Simulation summary

According to r2SCAN+U, triclinic ZnCo₂SbO₆ (space group #1) has a theoretical band gap of 0.77 eV.
At the HSE level, monoclinic Na₃Co₅O₁₀ (space group #8) shows a theoretical band gap of 2.71 eV.
At the HSE level, tetragonal BaSr₄Fe₅O₁₅ (space group #123) shows a theoretical band gap of 0.00 eV.
At the HSE level, rhombohedral NaLiMn₂F₆ (space group #146) shows a theoretical band gap of 5.28 eV.
According to HSE, orthorhombic YCuSn (space group #62) has a theoretical band gap of 0.00 eV.
According to HSE, Ba2EuAlO5 (space group P21) has a theoretical band gap of 3.57 eV.
According to HSE, orthorhombic CsRb₂SrCl₅ (space group #71) has a theoretical band gap of 5.85 eV.
According to HSE, orthorhombic Pd₁₄AuIn (space group #38) has a theoretical band gap of 0.00 eV.
According to HSE, LaAcFeN3 (space group P21/m) has a theoretical band gap of 1.48 eV.
According to r²SCAN, tetragonal La₂Ni₃PdSb₄ (space group #115) has a theoretical band gap of 0.00 eV.
At the r²SCAN level, Li6BiP (space group R-3m) shows a theoretical band gap of 0.95 eV.
At the HSE level, monoclinic BaSnI₄ (space group #12) shows a theoretical band gap of 2.75 eV.
At the HSE level, olivine-type NaYGeO₄ shows a theoretical band gap of 5.54 eV.
According to HSE, orthorhombic CoPO₄ (space group #29) has a theoretical band gap of 3.00 eV.
At the GW (G0W0@r2SCAN) level, rhombohedral CaCrF₆ (space group #148) shows a theoretical band gap of 3.70 eV.
At the HSE level, SiB3 (space group Imma) shows a theoretical band gap of 2.18 eV. In the lab, it shows a band gap of 2.0 eV (diffuse reflectance).
At the HSE level, monoclinic Sr₂YAgS₄ (space group #10) shows a theoretical band gap of 1.89 eV.
According to HSE, monoclinic Cu₂(NO₃)₄·5H₂O (space group #15) has a theoretical band gap of 4.32 eV.
At the HSE level, triclinic (H₃O)VF₆ (space group #2) shows a theoretical band gap of 5.03 eV.
According to HSE, Y3RhO6 (space group R-3) has a theoretical band gap of 3.87 eV.
At the HSE level, triclinic C₁₇H₁₇N₃OS (space group #2) shows a theoretical band gap of 2.97 eV.
At the r²SCAN level, tetragonal Pt₄Cu₃Ga (space group #139) shows a theoretical band gap of 0.00 eV.
According to HSE, BaTcO4 (space group I41/a) has a theoretical band gap of 1.63 eV.
According to HSE, triclinic Cu₂WO₄ (space group #2) has a theoretical band gap of 2.35 eV. As measured, Cu2WO4 (P1) has a band gap of 1.97 eV (powder, diffuse reflectance).
At the r²SCAN level, tetragonal CrNi₁₅Zn₄ (space group #123) shows a theoretical band gap of 0.00 eV.
At the HSE level, monoclinic AgHg(SO₄)₂ (space group #12) shows a theoretical band gap of 1.68 eV.
According to HSE, trigonal Ca₂MgI₆ (space group #162) has a theoretical band gap of 4.35 eV.
At the HSE level, monoclinic Ca₂Ag₃TaO₆ (space group #12) shows a theoretical band gap of 3.23 eV.
According to HSE, triclinic C₈H₃₂Mg₂N₂O₂₄ (space group #2) has a theoretical band gap of 4.31 eV.
According to HSE, orthorhombic ordered In₀.₅Al₀.₅N (space group #33) has a theoretical band gap of 2.78 eV. Measurements on In0.5Al0.5N (alloy, wurtzite, P63mc) find an optical gap of 2.56 eV (film, sputtered on sapphire, degenerate n-type 10^20-10^21 cm-3, Burstein-Moss shifted).
According to HSE, orthorhombic Cs₃AuCl₂ (space group #71) has a theoretical band gap of 3.73 eV.
At the HSE level, rhombohedral Co₂Se₃ (space group #167) shows a theoretical band gap of 0.00 eV.